Simulation summary

* YbIrSn (P-62m): r²SCAN volume 20.8 Å³ per atom
* AgNb13O33 (C2): r²SCAN volume 14.1 Å³ per atom
* K2NaZnH5 (I4/mcm): r²SCAN volume 16.2 Å³ per atom
* YbNiSn (Pnma): r²SCAN volume 20.0 Å³ per atom [lab value: volume = 19.56 Å³/atom (diffraction)]
* Ta6W3Mo (P21/m): r²SCAN volume 17.0 Å³ per atom
* CoRhIr2 (I4/mmm): r²SCAN volume 13.4 Å³ per atom
* LaYMg6 (P-6m2): r²SCAN volume 26.2 Å³ per atom
* Lu2OsAg (Fm-3m): r²SCAN volume 19.8 Å³ per atom
* Mg4Zn3Sn (P4/mmm): r²SCAN volume 18.9 Å³ per atom
* Lu2CTe (P63/mmc): r²SCAN volume 20.6 Å³ per atom
* BaYBSe4 (P21/m): r2SCAN+rVV10 volume 24.9 Å³ per atom
* MnIn2Cr2S6 (C2/m): r²SCAN volume 19.5 Å³ per atom
* AgCdCl6 (P-1): r2SCAN+rVV10 volume 27.0 Å³ per atom
* Ir3PtGe4 (Pm): r²SCAN volume 15.8 Å³ per atom
* CaMg2In4 (I4/mmm): r²SCAN volume 24.9 Å³ per atom
* Ga3Ge (I4/mmm): r²SCAN volume 18.3 Å³ per atom